Crystal, Symmetry, Case, Method, Remark, Result, lab value
Li2N2S3O3, C2, -1% uniaxial strain along [100], PET-OMat-S (machine-learned potential), -, "energy relative to the unstrained structure 0.165 meV atom⁻¹; σ (uniaxial, tension positive) -0.364 GPa", -
trigonal ordered Mg0.5Zn0.5Te, "P3m1, #156", "biaxial ε∥ = +0.8%, (0001) plane", HSE03, -, calculated lowest direct band-gap energy E_dir 1.996 eV, -
monoclinic Si2CO6, "C2, #5", +2.4% uniaxial strain parallel to [010], DFT-LDA, -, electron band mass 0.55 m0, -
tetragonal Fe2Pt3Ni3, "P4mm, #99", "biaxial ε∥ = -2%, (001) plane", DFT (PBEsol), -, εzz (z normal to the (001) plane) 2.529 %, -
trigonal magnesium germanium nitride, "P3m1, #156", -, PBE+D3, without LO-TO splitting, highest optical phonon frequency at Γ 804 cm⁻¹, -
rhombohedral AgCrSeTe, "R3m, #160", -, DFT-LDA, -, bulk elastic modulus 73 GPa, -
orthorhombic ordered Sc0.5Al0.25In0.25N, "Fmmm, #69", -, PET-OMat-S (machine-learned potential), -, shear modulus (VRH average) 121.8 GPa; modulus of elasticity (Hill average) 302.9 GPa; maximum zone-centre phonon frequency ω_max of the modelled cell 661.8 cm⁻¹; energy relative to the ordered Pmm2 structure 6.927 meV atom⁻¹; Voigt-Reuss-Hill Poisson ratio ν_VRH 0.244; longitudinal sound velocity vl (polycrystalline) 8.216 km s⁻¹, -
tetragonal Ti2CN, "P4/mmm, #123", -1% uniaxial strain parallel to [100], r2SCAN meta-GGA, -, "DOS(EF) 0.301 states/eV per atom; average Fermi velocity 6.307 10⁵ m/s; energy relative to the unstrained structure 1.562 meV atom⁻¹; σ (uniaxial, tension positive) -5.176 GPa", -
SnGeSe4, P21/c, -0.8% uniaxial strain along [010], DFT-LDA, -, volume per atom 24.7 Å^3/atom, -
cubic BTO, "Pm-3m, #221", "biaxial ε∥ = -4.5%, (110) plane", DFT (PBE), -, electron band mass 0.52 m0, BaTiO3 (P4mm): electron mass 6.5 m_e (n-type)
trigonal InBP2, "P3m1, #156", -, DFT-LDA, -, density of states N(E) averaged over approximately EF ± 0.2 eV 0.143 states/eV per atom, -
hexagonal STO, "P6_3/mmc, #194", -, DFT (PBEsol), -, electron band mass 0.62 m0, "SrTiO3 (Pm-3m): electron mass 1.5 mₑ (a cyclotron mass, at a low temperature, by quantum oscillations, on electron-doped single crystals)"